TASK predicts that a neutral Mn vacancy (V(Mn)) in HMnCl3 (space group P-1, no. 2) (30-atom supercell) (remark: not the ground state) has a total spin moment per cell of 23 μB and a largest local magnetic moment (spin contribution) of 4.578 μB.

PBEsol gives BiSc2Te (space group R-3m, no. 166) a volume per atom of 25 Å^3/atom.

HSE06 predicts that a neutral Y vacancy in YFeGe2 (space group R-3m) (32-atom cell, from the pure elements) (remark: not the ground state; doubtful: it includes the strain energy of another functional's geometry) has a formation energy E_f of 2.3 eV.

LDA gives Mo4AsP7 (space group P1) a mean density of states in a window of roughly ±0.4 eV centred on E_F of 0.189 states/eV per atom.

r2SCAN gives neutral interstitial O (O(i)) in ordered CaMg1.5Zn0.5 (space group R-3m, no. 166) (24-atom supercell) a mean density of states in a window of roughly ±0.4 eV centred on E_F of 0.538 states/eV per atom.

HSE06 predicts that Rb incorporated on the Cs sublattice (Rb(Cs)) in ordered Cs0.5K0.5ClF (space group I4mm, no. 107) (1/5 substitution) has a calculated largest spacing between adjacent energy levels near the Fermi level of 4.677 eV and a calculated E_LUMO − E_HOMO of 4.677 eV.

r2SCAN+rVV10 gives rammelsbergite (nickel diarsenide) (remark: doubtful: it includes the strain energy of another functional's geometry) an E_form of -0.3 eV/atom.

r2SCAN+SOC gives Pd incorporated on the Cu sublattice (Pd(Cu)) in Al2Cu2AgPt3 (space group Pmmm, no. 47) (1/8 substitution) a mean density of states in a window of roughly ±0.4 eV centred on E_F of 0.235 states/eV per atom.

PET-OMAD-S (machine-learned potential) predicts that Zr incorporated on the Ta sublattice (Zr(Ta)) in Al6VTa (space group P4/mmm, no. 123) (1/4 substitution) has a substitution energy E_sub of -0.6 eV.

HSEsol predicts that AgCu3In (space group P-1) has a mean density of states in a window of roughly ±0.2 eV centred on E_F of 0.225 states/eV per atom.

HSE06 gives neutral interstitial H (H(i)) in Zn4CdMgS6 (space group P3m1, no. 156) (36-atom supercell) a calculated largest spacing between adjacent energy levels near the Fermi level of 2.448 eV and a calculated E_LUMO − E_HOMO of 0.000 eV.

r2SCAN+rVV10 predicts that Mn incorporated on the Ti sublattice (Mn(Ti)) in CuMoTiZr (space group F-43m, no. 216) (1/8 substitution) has a mean density of states in a window of roughly ±0.4 eV centred on E_F of 0.702 states/eV per atom, a degree of spin polarisation around E_F of 4.44 %, a total spin moment per cell of 4.636 μB and a largest local magnetic moment (spin contribution) of 3.752 μB.

HSE06 predicts that Hf incorporated on the Nb sublattice (Hf(Nb)) in NbVO4 (space group Pmma, no. 51) (1/4 substitution) (remark: doubtful) has a calculated largest spacing between adjacent energy levels near the Fermi level of 1.201 eV.

HSE06 predicts that Sc4ZnC2Bi(11-20) (space group P-6m2, no. 187) (8.4 Å slab) has a mean density of states in a window of roughly ±0.2 eV centred on E_F of 0.499 states/eV per atom.

BEEF-vdW gives AuBa2Si(11-20) (space group R3m, no. 160) (8.9 Å slab) a calculated band gap E_g of 0.0 eV.

optB88-vdW gives Cu4YMg (space group F-43m, no. 216) a mean density of states in a window of roughly ±0.4 eV centred on E_F of 0.448 states/eV per atom.

LDA predicts that ordered Mg0.5Hg0.5S (space group Cm, no. 8) has a calculated largest spacing between adjacent energy levels near the Fermi level of 1.093 eV and a calculated E_LUMO − E_HOMO of 1.093 eV.

r2SCAN gives a neutral Zr-on-Cu antisite defect (Zr(Cu)) in CuRh2Zr (space group Fm-3m, no. 225) (32-atom supercell) an average nearest-neighbor outward relaxation at the defect site of -0.018 Å and a greatest distance moved by any host atom of 0.119 Å.

HSE06 gives a neutral Te vacancy (V(Te)) (site 2 of 2) in ordered LaTe0.75S0.25 (space group R-3m, no. 166) (32-atom supercell) a mean density of states in a window of roughly ±0.4 eV centred on E_F of 0.479 states/eV per atom.

PBEsol+DMFT predicts that ordered TiS1.5Te0.5 (space group Pm, no. 6) has a largest screened d-shell local moment in the paramagnetic phase of 0.101 μB, a largest instantaneous d-electron local moment of 1.496 μB and a quasiparticle mass renormalisation of 1.114.

r2SCAN gives Ca incorporated on the Mg sublattice (Ca(Mg)) in ordered Mg0.2Hg0.4Zn0.4Se (space group I-4m2, no. 119) (1/5 substitution) a substitution energy E_sub of -0.9 eV.

MACE-MPA-0 (machine-learned potential) predicts that Ni2PdTi2 (space group P4/mbm, no. 127) has a volume per atom of 14 Å^3/atom.

r2SCAN predicts that W incorporated on the Nb sublattice (W(Nb)) in NbNiP2 (space group P63/mmc, no. 194) (1/8 substitution) has a unit cell dimension a of 3.369 Å, a c-axis length of 11.35 Å, an average distance from the dopant site to its 8 nearest neighbors of 2.582 Å and a change in average atomic volume of -0.624 %.

r2SCAN gives GaZnNO(010) (space group Pmc21, no. 26) (16.7 Å slab) a surface energy of 1.5 J m⁻².

PBEsol gives ordered In0.25Al0.75P0.25As0.75(11-20) (space group P3m1, no. 156) (6.1 Å slab) a calculated minimum direct band gap of 0.940 eV.

PBEsol gives Bi2SmLi3(11-20) (space group P-3m1, no. 164) (7.0 Å slab) a surface energy of 0.7 J m⁻².

r2SCAN gives Tl incorporated on the Sn sublattice (Tl(Sn)) in RbSnCl3 (rubidium tin trichloride) (space group R-3, no. 148) (25% Tl substitution) an average distance from the dopant site to its 3 nearest neighbors of 3.139 Å and a change in average atomic volume of -8.544 %.

HSE06 gives Au incorporated on the Sn sublattice (Au(Sn)) in Ca2SnO4 (calcium orthostannate) (space group Pbam, no. 55) (1/4 substitution) a calculated E_LUMO − E_HOMO of 1.611 eV, a total spin moment per cell of 1 μB and a largest local magnetic moment (spin contribution) of 0.345 μB.

HISS gives Ga4BAs5 (space group R3m, no. 160) a calculated largest spacing between adjacent energy levels near the Fermi level of 0.962 eV and a calculated E_LUMO − E_HOMO of 0.962 eV.

In experiments on In2S3 (R-3c), the volume is 21.83 Å³/atom (diffraction). PET-OMAD-S (machine-learned potential) predicts that In2S3 (indium sulfide) (space group Fddd, no. 70) has a volume per atom of 23 Å^3/atom.

r2SCAN+SOC gives Nb4Ta3N7 (space group I4/mmm, no. 139) a mean density of states in a window of roughly ±0.4 eV centred on E_F of 0.415 states/eV per atom.

HSE06+D3(BJ) predicts that a neutral I vacancy (V(I)) (site 3 of 4) in TeI4 (tellurium tetraiodide) (space group P-1, no. 2) (30-atom supercell) (remark: doubtful) has a calculated largest spacing between adjacent energy levels near the Fermi level of 0.900 eV and a calculated E_LUMO − E_HOMO of 0.900 eV.